Calculated properties

Calculations on BiPbSbTe4 (space group I-4m2) with MACE-MPA-0 (machine-learned potential) yield a V/N of 36.1 Å³ per atom.

With GGA-PBEsol, we obtain for Sc5GaN6 (space group P-6m2) a V/N of 12.9 Å³ per atom.

With LDA, we obtain for TiO2 (space group P4_2/nmc) a V/N of 9.3 Å³ per atom. In the lab, TiO2 (P42/mnm) shows a volume of 10.41 Å³/atom (diffraction).

With r²SCAN, we obtain for LaRu4P12 (space group Im-3) (-0.5% uniaxial strain along [001]) a V/N of 15.5 Å³ per atom.